With MACE-MPA-0 (machine-learned potential), we obtain for CdHgZn2S4 (space group P3m1) (at 4 GPa) a V/N of 22 Å³ per atom. Calculations on Pd4GeSi (space group C2/m) with PBEsol yield a V/N of 16 Å³ per atom. With PBEsol, we obtain for V2SeS (space group Pmmn) (-1.6% biaxial strain in the (010) plane) a V/N of 14 Å³ per atom. Experimentally, Al2O3 (R-3c) has a volume of 8.49 Å³/atom (298 K, diffraction). Calculations on aluminium oxide (space group R3m) with PBEsol yield a V/N of 9 Å³ per atom.